crystal	symmetry	system	functional	remark	result	lab value
Ag₂GeS₃	Cc	-	r²SCAN+rVV10	doubtful: it includes the strain energy of another functional's geometry	formation energy -0.32 eV per atom	Ag2GeS3 (Cmc21): formation enthalpy -198 kJ/mol (298 K, EMF)
gold	Im-3m	-	BLYP	-	volume 19.0 Å³ per atom	Au (Fm-3m): volume 16.88 Å³/atom (293 K, diffraction)
HfZr₂NbO₈	P-42m	at p = 7.5 GPa	DFT (PBEsol)	-	lattice constant a 5.008 Å; lattice constant c 5.005 Å; density 7.695 g/cm³; mean distance to the nearest neighbour 2.051 Å; mean distance from the Nb site to its 4 nearest neighbours 1.978 Å	-
rock-salt SrSe	Fm-3m	at 4 GPa	r2SCAN meta-GGA	-	melting point 3152 K	SrSe (Fm-3m) at ambient pressure: melting point 1873 K (phase diagram)
Li3InAs2Mo2O14	P-1	-	r2SCAN meta-GGA	-	mean electron effective mass 3.72 electron masses	-
aluminium phosphate	P2₁	+1.5% (010) biaxial strain	DFT (PBE)	-	longest distance from Al to its first shell of neighbours 1.758 Å; strain normal to the (010) plane -0.016 %	-
CdZn4S5	R3m	-1.2% biaxial strain in the (10-10) plane	DFT (PBEsol)	-	mean electron effective mass 0.16 electron masses	-
ordered Ga₀.₅Al₀.₅Sb	P3m1	+1% uniaxial strain parallel to [1-100]	HSE06@PBE	-	calculated band gap 0.74 eV	-
Zn2SeS	P3m1	P3m1 order with 12% unlike pairs	Stillinger-Weber (force field)	-	energy relative to the P3m1 order with 25% unlike pairs -1.082 meV/atom	-
MnSO4	Cmcm	-	DFT (PBE)	-	longest distance from S to its first shell of neighbours 1.512 Å	-
ordered Rb₀.₅Li₀.₅TaO₃	R3	keeping the KLiTa₂O₆ lattice	HSE06@PBE	-	calculated band gap 4.63 eV	-
WNbS₂Se₂	P3m1	-	optB88-vdW	-	calculated band gap 0.00 eV	-
YGaTe₂H₂	Pmm2	-	DFT (PBEsol)	-	formation energy -0.42 eV per atom	-
Ge₂HfSiN₄O₂	P1	-	GW (G0W0@PBE)	-	calculated smallest direct gap 4.644 eV	-
MgInAlO₄	R3m	-	DFT (PBEsol)	-	lattice constant a 3.284 Å; lattice constant c 25.16 Å; density 4.876 g/cm³; mean distance to the nearest neighbour 1.944 Å; shortest distance from O to its first shell of neighbours 1.858 Å; longest distance from O to its first shell of neighbours 2.178 Å	-
HfNbC2	Fd-3m	-	DFT-LDA	doubtful: it includes the strain energy of another functional's geometry	energy relative to the P4/mmm order -17.80 meV/atom	-
tantala	C2/m	-	DFT (PBE)	-	hole mass (harmonic mean over directions) 1.302 m_e	-
CuAl7	Pmmm	-	DFT-LDA	-	density of states within about 0.2 eV of the Fermi level 0.392 states/eV per atom	-
ordered In₀.₅Al₀.₅Sb	P-4m2	[001], [110] shear strain component = +3%	DFT (PBE)	-	hole mass (harmonic mean over directions) 0.114 m_e; energy relative to the unstrained cell 2.852 meV/atom; shear stress 0.913 GPa	-
ordered HgSe₀.₇₅S₀.₂₅	P-43m	keeping the Cd₄Se₃S lattice	PET-OMat-S (machine-learned potential)	-	lowest optical phonon at the zone centre (negative if imaginary) 18.15 cm⁻¹	-
rhombohedral LAO	R-3c	+2.4% uniaxial strain parallel to [1-100]	DFT-LDA	-	calculated smallest direct gap 3.506 eV	unstrained LaAlO3 (perovskite, R-3c): band gap 5.6 eV
NbP	I41md	-	DFT (PBE)	without LO-TO splitting	highest zone-center phonon frequency 382 cm⁻¹	highest zone-centre phonon 389.2 cm⁻¹ (non-centrosymmetric body-centred tetragonal (NbAs type), single crystal, 300 K, polarized micro-Raman)
beta-cristobalite silica	I-42d	at p = 2.5 GPa	DFT (PBEsol)	-	mean electronic relative permittivity 2.331	SiO2 (α-quartz, P3121) at ambient pressure: electronic permittivity 2.4
praseodymium hexaboride	Pm-3m	-	MACE-MPA-0 (machine-learned potential)	not the ground state	formation energy -0.50 eV per atom	-